DFT results

compound  symmetry  case  theory  remark  volume [Å³ per atom]  experimental value
FrAgCu2Se2  No. 12  -  TM  -  30.2  -
Ga2AlBAs4  P-42m  -  PET-OMat-S (machine-learned potential)  -  21.0  -
Cu3Y2AlO6  C2/m  -  r2SCAN  -  13.4  -
Zr2Nb2CB3  Cmmm  -  PBEsol  -  12.7  -
Na3AlAsP  No. 12  -  LDA  -  22.1  -
YRu2GeSi  No. 107  (001) biaxial strain, ε = +3%  r2SCAN+SOC  -  17.7  -
B4NP2As  No. 6  -  HSE06  -  10.5  -
TiIr2Sn  No. 139  -  HSE06  -  15.6  -
Y3BiS4Se2  No. 6  -  rVV10  -  27.1  -
PbSnSeTe  No. 38  (010) biaxial strain, ε = +2%  LDA  -  28.6  -
B3AlP2Sb2  No. 156  -  r2SCAN  -  17.1  -
Cr3Si-type Mo3Al  -  -  PET-OMAD-S (machine-learned potential)  -  14.9  -
TiCoPtAl  No. 119  -  PBEsol  -  13.4  -
EuMgZnAl  No. 216  1.5 GPa  LDA+U  -  19.9  -
InGaB2N4  No. 38  ε_[010] = +2.4%, uniaxial  LDA  -  9.1  -
Ga2AlP3  No. 186  -  r2SCAN  -  20.4  -
SnPb3F4Br4  No. 8  ε_[010] = +1.6%, uniaxial  rVV10  -  27.0  -
L12 Pt3Al  -  (110) biaxial strain, ε = +0.8%  HSE06  -  14.7  -
Cd4SnS4Te  No. 160  -  r2SCAN  -  22.5  -
Li2CdIn  No. 216  -  HSE06  -  19.2  -
YLuV2Se8  No. 82  (001) biaxial strain, ε = -0.75%  r2SCAN  -  24.6  -
SnN2  Pa-3  -  r2SCAN  -  11.0  -
Ga4NSbPAs  No. 82  -  r2SCAN  -  19.9  -
Sn4PbSe5  No. 87  2 GPa  PBEsol  -  25.9  -
SmIrPt  Imma  -  PBEsol  -  18.2  -
Y2SH4  No. 166  -  r2SCAN+SOC  -  11.9  -
CsZnP  P63/mmc  -  PET-OMat-S+D3(BJ) (machine-learned potential)  -  28.0  -
HfScCu  No. 107  -  PBEsol  -  18.4  -
RbNa2Bi  No. 225  -  PBEsol  doubtful: two programs disagree under PBEsol  31.6  -
Hg4Se3S  No. 38  4 GPa  PBEsol  -  27.4  -
AlSF  No. 156  -  rVV10  -  19.2  -
RbIO3  Pmn21  -  PBEsol+D3(BJ)  -  16.9  RbIO3 (Pm-3m): volume 18.47 Å³/atom (diffraction)